Computed values

compound, space group, system, theory, remark, result, observed
CuAu-ordered AgInSe2, P-4m2, -, HISS, -, V/N 28 Å^3/atom, AgInSe2 (I-42d): volume 27.00 Å³/atom (diffraction)
SrCuH4, I4/mcm, -, SevenNet-l3i5 (machine-learned potential), -, V/N 12 Å^3/atom, -
orthorhombic B5N3PAs, Imm2, -, SG4, -, Voigt–Reuss–Hill shear modulus 208.7 GPa; Young's modulus (Voigt–Reuss–Hill average) 491.2 GPa; νH 0.177; empirically predicted hardness HV 31.51 GPa; longitudinal sound velocity vl (polycrystalline) 11.40 km/s; polycrystalline shear wave velocity 7.140 km/s, -
rhombohedral ScCdAsSe, R3m, -, r2SCAN, -, total (electronic + ionic) dielectric constant 11, -
tetragonal Ta8Ge3C, P422, -, PBEsol, -, elastic tensor component C33 295.6 GPa; elastic tensor component C44 110.0 GPa; νH 0.299; longitudinal sound velocity vl (polycrystalline) 4.940 km/s; polycrystalline shear wave velocity 2.644 km/s; θD from the mean sound velocity 352.1 K, -
tetragonal AlAgMg2Se4, I-42m, -, BEEF-vdW, -, elastic tensor component C13 39.64 GPa; elastic tensor component C33 56.27 GPa; elastic tensor component C44 23.50 GPa; νH 0.338; longitudinal sound velocity vl (polycrystalline) 4.189 km/s; polycrystalline shear wave velocity 2.071 km/s, -
tetragonal LiRh2Zr, P4/mmm, applied [110]–[001] shear of +3.6%, r2SCAN, -, mean nearest-neighbor separation 2.670 Å; shortest Zr–neighbor distance in the first coordination shell 2.670 Å; distance from Zr to its farthest first-shell neighbor 2.945 Å, -
Hf3GeC, Cmcm, -, optB88-vdW, -, mean density of states in a window of roughly ±0.2 eV centred on EF 0.494 states/eV per atom, -
rhombohedral LaNa2CsCl6, R3, -, SCAN+rVV10, -, V/N 29 Å^3/atom, -
monoclinic WVS2Se2, Cm, -, rVV10, -, formation energy -0.7 eV per atom, -
K3TaTe4, I-43m, -, SCAN+rVV10, -, effective mass of electrons 0.78 m_0, -
delta-Al3Pd2, -, "(11-20) biaxial strain, ε = +1%", PET-OMat-S (machine-learned potential), without LO-TO splitting, highest-frequency Γ mode without LO–TO splitting 312 cm⁻¹, -
monoclinic Ga2Ca2SrAs4, C2/m, -, HSE06, -, V/N 27 Å^3/atom, -
tetragonal Cd2PAt, I-42d, -, HSE06, -, lattice parameter a 6.528 Å; c 12.62 Å; crystal density 5.753 g/cc; mean nearest-neighbor separation 2.663 Å; average distance from P to its 4 nearest neighbors 2.485 Å, -
orthorhombic Lu2B3C, Imm2, -, r2SCAN, -, computed energy band gap 0.0 eV, -
tetragonal NbTi3N4, I4/mmm, -, HISS, -, V/N 10 Å^3/atom, -
tetragonal AlPdTa, I4mm, -, RPA@r2SCAN, -, formation energy -0.5 eV per atom, -
trigonal SnGa2Ni2, P-3m1, "(0001) biaxial strain, ε = -3%", PBEsol, -, mean density of states in a window of roughly ±0.2 eV centred on EF 0.257 states/eV per atom; strain energy Es 18.77 meV/atom; mean biaxial stress (tension positive) -6.577 GPa, -
cubic antiperovskite InNi3C, -, -, PBEsol, -, V/N 11 Å^3/atom, -
monoclinic SnPbMg2S4, P2/m, -, M08-HX, -, computed Eg (direct) 3.678 eV, -
monoclinic CuBTeSe, Cc, -, TASK, doubtful, effective mass of electrons 0.42 m_0, -
orthorhombic LiNaKCsTe2, Pmm2, -, PBEsol, -, total (electronic + ionic) dielectric constant 10, -
trigonal BaP2O6, P-31m, fixed RaP2O6 cell, r2SCAN, -, total (electronic + ionic) dielectric constant 11, -
cubic MoNb3, Fm-3m, -, PBEsol, -, mean density of states in a window of roughly ±0.2 eV centred on EF 1.049 states/eV per atom; avg. Fermi velocity vF 5.901 10⁵ m/s; free-carrier plasma energy averaged over all directions 8.758 eV; orientationally averaged ρλ figure of merit 4.858 10⁻¹⁶ Ω m², -
PtCoZnGa, F-43m, -, r2SCAN, not the ground state, V/N 13 Å^3/atom, -
monoclinic SnAu2Ag3, C2, -, r2SCAN-L, -, mean density of states in a window of roughly ±0.4 eV centred on EF 0.275 states/eV per atom; energy relative to the composition-weighted average of Au5Sn and Ag5Sn in their R32 forms -36.60 meV/atom, -
RbAlSi, P63/mmc, -, r2SCAN, -, crystal density 2.561 g/cc; mean nearest-neighbor separation 2.905 Å; lattice parameter a 4.247 Å; c 11.67 Å; mean Rb-site bond distance (CN = 12) 3.811 Å, -
LiHfRhPb, F-43m, -, MS2, -, mh* (harmonic average over directions) 0.558 m_0, -
trigonal Zn3BeTe4, P3m1, -, r2SCANh, -, computed energy band gap 2.7 eV, -
trigonal PtZrS2Te2, P3m1, -, rev-vdW-DF2, -, minimum optical phonon frequency ω_min at the Γ point (imaginary modes negative) 24.61 cm⁻¹, -
orthorhombic Al2Ni3Y, Cmmm, -, r2SCAN, -, electron-phonon coupling constant λ 0.407; electron mean free path (EMFP) at 300 K 6.535 nm, -
monoclinic GaAl3O6, Pc, +2% [010] uniaxial strain, HISS, -, computed energy band gap 7.4 eV, "GaAl3O6 (alloy, R-3c): band gap 7.88 eV (film, XPS energy-loss onset)"